We ran PBEsol on 4H-Ge and found that its average volume per atom is 23 Å3/atom. Experimentally, Ge (Fd-3m) has a volume of 22.63 Å³/atom (diffraction).

When CaCdSn2O6 (R3) is calculated with PBEsol, the directionally averaged hole effective mass (harmonic mean) is 2.099 m_0, the modulus of rigidity (Hill average) is 50.84 GPa, the E_VRH is 134.3 GPa, the ω_max(Γ) of the simulation cell is 572.0 1/cm, the energy relative to the composition-weighted average of CaSnO3 and CdSnO3 in their R-3 forms is -5.055 meV per atom and the ν (Hill average) is 0.321.

When a neutral vacancy on the Nb sublattice (site 1 of 2) in Nb2LiNaO6 (R3) (40-atom cell, from the pure elements) is calculated with LDA, the E_form is 17.4 eV.

When a Fe-on-Mn substitution in MnMgO2 (C2/m) (1 in 8) is calculated with SCAN, the total spin moment ms of the cell is 1 μB and the largest local spin magnetic moment μ_spin is 4.491 μB.